First-principles data

Q: What does r²SCAN give for BaCaAu2Ag2 (P-3m1)?
A: The a is 4.787 Å, the cell length c is 7.774 Å, the mass density is 8.472 g/cm^3 and the average nearest-neighbor distance ⟨d$_{NN}$⟩ is 2.967 Å.

Task: estimate the GGA-PBEsol result for Bi2O2Se (I4/mmm).
Answer: a 3.874 Å, cell length c 12.15 Å, mass density 9.633 g/cm^3, average nearest-neighbor distance ⟨d$_{NN}$⟩ 2.504 Å, minimum first-shell coordination distance d$_{min}$ of O 2.315 Å and longest O–neighbour distance in the first coordination sphere 2.315 Å
When it is measured, a = 3.88, c = 12.16 Å (tetragonal layered).